compound, space group, method, average volume per atom [Å^3/atom], lab value
rock-salt BaS, Fm-3m, DFT-r2SCAN, 33.2, volume = 32.58 Å³/atom (diffraction)
Hg4SiSe6, Cc, r²SCAN+rVV10, 26.3, volume = 25.87 Å³/atom (diffraction)